At the PBEsol+D3 level, the (11-20) surface of MgZn3S2Se2 (P3m1) (6.0 Å film) shows an electron affinity of 3.2 eV.
In experiments on Pt (Fm-3m), the mean surface energy is 2.28 J/m² (polycrystal). According to DFT-PBEsol, a Pt(110) slab (Fm-3m) (4.2 Å thick) (remark: doubtful: it includes the strain energy of another functional's geometry) has a surface energy of 2.4 J/m2.
At the HSE06+D3(BJ) level, the neutral In_Sb defect (site 3 of 4) in In5AlSb6 (Pmm2) (24-atom host supercell) (remark: doubtful: the moment doesn't fit the electron count, so bands are partly filled on this k-mesh) shows a calculated gap between filled and empty levels of 0.000 eV, a net spin moment of the cell of 0.500 μB and a largest spin moment on one atom of 0.080 μB.
At the PET-OMat-S (machine-learned potential) level, the neutral In_Al defect (site 2 of 4) in In2Al4NAs5 (P3m1) (36-site supercell, all Δμ = 0 relative to the elemental phases) shows a formation energy of 0.7 eV.
At the DFT (LDA) level, a (010) film of MgAl5 (t_film ≈ 7 Å, surface ∥ parent {110}_cubic, outermost Al → Zn) shows a work function of 4.1 eV.
In the lab, CdF2 (Fm-3m) shows an ionisation energy of 11.7 eV (photoemission threshold, UPS). At the DFT-PBE level, a fluorite CdF2(111) slab (Fm-3m) (19.0 Å thick) shows an ionization energy of 8.3 eV.
In experiments on NbIrGe (Pnma), the volume is 15.52 Å³/atom (diffraction). According to DFT-PBE, NbIrGe (Pnma) has a volume of 16 Å³/atom.
According to DFT-PBE, GeSiN2O (Cm) (-1.5% biaxial strain in the (001) plane, indexed on the ordered cell) has a lattice constant a of 10.12 Å, a lattice constant b of 2.961 Å and a lattice constant c of 4.846 Å.
At the DFT (LDA) level, Al substituting for V in TiVS4 (P-3m1) (under -2.4% of biaxial strain in the (0001) plane, 1 in 4) (remark: doubtful: it includes the strain energy of another functional's geometry) shows a substitution energy of 1.1 eV.
At the DFT (LDA) level, CuNiRh4S8 (F-43m) (remark: doubtful: it includes the strain energy of another functional's geometry) shows an energy of mixing from CuRh2S4 and NiRh2S4 in the Fd-3m structure of 7.128 meV/atom.
At the PET-OMAD-S+D3(BJ) (machine-learned potential) level, HfZrSn2S8 (Pm) (remark: without LO-TO splitting) shows a highest zone-center phonon frequency of 337 cm-1.
At the rVV10 level, MgGe3O4 (Amm2) shows a mean electron effective mass of 0.45 m_e.